First-principles data

Compound  Symmetry  Case  Method  Result  expt.
trigonal Ga₄TeSe₂S  P3m1, #156  -  LDA  heat of formation -0.53 eV/atom  -
hexagonal MgZn₂Te₃  P6₃mc, #186  on the lattice of CdZn2Te3  GGA-PBEsol  electron effective mass 0.10 mₑ  -
stephanite (Ag₅SbS₄)  -  +2% biaxial strain in the (010) plane  GGA-PBEsol  mean atomic volume 20.3 Å^3/atom  unstrained Ag5SbS4 (Cmc21): volume 20.80 Å³/atom (diffraction)
hexagonal Li₃As  P6₃/mmc, #194  -  GGA-PBEsol  lowest optical-branch frequency at the BZ center (negative for an imaginary mode) 83.58 cm-1; mean high-frequency relative permittivity 7.591  -